AlGa3S4F4 [P3m1] by rVV10 => mean atomic volume 19.6 Å³/atom
ZrCo3Si2 [P6/mmm] by AM05 => mean atomic volume 12.4 Å³/atom
Ta2NbWRu2 [Cmmm], at 20 GPa by HSE06 => mean atomic volume 14.9 Å³/atom
NaAcSbH [P-6m2] by r2SCAN => mean atomic volume 23.7 Å³/atom
Ti2VSi3 [Amm2] by optB86b-vdW => mean atomic volume 13.9 Å³/atom
scheelite LaNbO4, +3% uniaxial strain along [001] by r2SCAN => mean atomic volume 14.4 Å³/atom; vs observed: unstrained LaNbO4 (C2/c): volume = 13.95 Å³/atom (diffraction)
LiNbO3-type MgTiO3 [R3c] by PBEsol => mean atomic volume 10.2 Å³/atom; vs observed: MgTiO3 (R-3): volume = 10.25 Å³/atom (diffraction)
V5Cu [Cmmm] by optB88-vdW => mean atomic volume 13.2 Å³/atom
Sn2Ge5C [Cmm2], +1.6% biaxial strain in the (100) plane by r2SCAN => mean atomic volume 22.9 Å³/atom
Mg2SiO4 [I-42d] by PBEsol => mean atomic volume 11.0 Å³/atom; vs observed: Mg2SiO4 (Pnma): volume = 10.36 Å³/atom (295 K, diffraction)
HfPtPd2 [P4/mmm] by LDA => mean atomic volume 15.2 Å³/atom
BaSrO4 [Amm2] by r2SCAN => mean atomic volume 19.1 Å³/atom
HfSnGe2O8 [C2/m] by r2SCAN-L => mean atomic volume 10.9 Å³/atom
Y2In2GaN5 [R-3m] by r2SCAN+SOC => mean atomic volume 12.7 Å³/atom
Cs2K2Mg4SbAs3 [I4mm], +1.5% biaxial strain in the (001) plane by r2SCAN => mean atomic volume 31.4 Å³/atom
HgZn2CdSSe3 [Cm], -0.75% biaxial strain in the (001) plane by PET-OMat-S (machine-learned potential) => mean atomic volume 25.6 Å³/atom